Calculated properties

alpha-Ti [P63/mmc, No. 194]
functional: DFT-LDA
remark: without LO-TO splitting
highest-frequency Γ mode without LO–TO splitting: 216 cm^-1

SrCu2Se2 [I4/mmm]
functional: optPBE-vdW
remark: without LO-TO splitting
highest-frequency Γ mode without LO–TO splitting: 174 cm^-1

C2NbV [Pmm2, No. 25]
functional: DFT (PBEsol)
remark: without LO-TO splitting
highest-frequency Γ mode without LO–TO splitting: 568 cm^-1

O2S [P212121, No. 19]
functional: rVV10
remark: without LO-TO splitting
highest-frequency Γ mode without LO–TO splitting: 1237 cm^-1
experiment: O2S (Aea2): highest zone-centre phonon 1322 cm⁻¹ (infrared absorption)

Ir3Nb2 [Immm, No. 71]
functional: HSE06 hybrid DFT
remark: without LO-TO splitting
highest-frequency Γ mode without LO–TO splitting: 253 cm^-1

AlC2Zr [P4/mmm, No. 123]
functional: r2SCAN meta-GGA
remark: without LO-TO splitting
highest-frequency Γ mode without LO–TO splitting: 668 cm^-1

BiKO6Zr2 [P4mm, No. 99]
functional: DFT (PBEsol)
remark: without LO-TO splitting
highest-frequency Γ mode without LO–TO splitting: 765 cm^-1

HfInTiZn [P4mm, No. 99]
functional: PET-OMAD-S (machine-learned potential)
remark: without LO-TO splitting
highest-frequency Γ mode without LO–TO splitting: 232 cm^-1

BiCdCl6Cs [P312, No. 149]
functional: PET-OMAD-S (machine-learned potential)
remark: without LO-TO splitting
highest-frequency Γ mode without LO–TO splitting: 244 cm^-1

Pd3Al2 [I4/mmm]
functional: r2SCAN meta-GGA
remark: without LO-TO splitting
highest-frequency Γ mode without LO–TO splitting: 307 cm^-1

CuSnZr [P63mc, No. 186], +1.5% biaxial strain in the (0001) plane
functional: DFT (PBEsol)
remark: without LO-TO splitting
highest-frequency Γ mode without LO–TO splitting: 204 cm^-1

ordered Si0.5Ge0.5 [Imm2, No. 44], -1.6% biaxial strain in the (001) plane
functional: Tersoff (force field)
remark: without LO-TO splitting
highest-frequency Γ mode without LO–TO splitting: 523 cm^-1
experiment: Si0.5Ge0.5 (diamond-type random alloy, Fd-3m): highest zone-centre phonon 490 cm⁻¹ (film, 300 K, Raman scattering)